Q: What does SevenNet-l3i5+D3(BJ) (machine-learned potential) give for Li₅AgO₄ (C2/m)?
A: The volume is 10 Å³ per atom.

Q: What does DFT-PBEsol give for MgZn₂Ga₂O₆ (Cm)?
A: The volume is 11 Å³ per atom.

Q: What does rev-vdW-DF2 give for Zr₄SiGeAs₂Te₄ (I4̄2m)?
A: The volume is 22 Å³ per atom.

Task: estimate the MACE-MPA-0 (machine-learned potential) result for Fe2IrRh3Pt3 (Cm) (remark: not the ground state).
Answer: volume 14 Å³ per atom

Task: estimate the MACE-MPA-0 (machine-learned potential) result for TaVCr₂W₂Mo₂ (P4̄m2).
Answer: volume 15 Å³ per atom

Q: What does MACE-MPA-0 (machine-learned potential) give for Ni₂PtI₉ (P3)?
A: The volume is 33 Å³ per atom.

Q: What does DFT (r2SCAN) give for Ca₃Cu₇MgZn (R3̄m)?
A: The volume is 17 Å³ per atom.

Q: What does DFT (r2SCAN) give for CoCu2Al2 (I4mm)?
A: The volume is 12 Å³ per atom.

Task: estimate the SOGGA result for Sr₄Bi₂S (I4/mmm).
Answer: volume 37 Å³ per atom

Task: estimate the rVV10 result for BaRh₂F₁₂ (P1̄).
Answer: volume 14 Å³ per atom

Task: estimate the DFT-PBEsol result for Ti3V2Mo (Cmmm) (remark: not the ground state; doubtful).
Answer: volume 15 Å³ per atom

Task: estimate the DFT (r2SCAN) result for YMnVSi₂ (I4̄m2) (remark: doubtful).
Answer: volume 17 Å³ per atom

Task: estimate the r2SCAN+D3(BJ) result for ordered Zr₀.₅Ti₀.₅S₂ (P2/m).
Answer: volume 21 Å³ per atom

Q: What does DFT-PBEsol give for PbHgSeS (Pm)?
A: The volume is 28 Å³ per atom.

Task: estimate the DFT (r2SCAN) result for ScAuIn (P6₃/mmc).
Answer: volume 20 Å³ per atom

Task: estimate the DFT-PBEsol result for LaNiGa (P63/mmc).
Answer: volume 20 Å³ per atom
Measurements on LaNiGa (P21/c) find a volume of 20.64 Å³/atom (diffraction).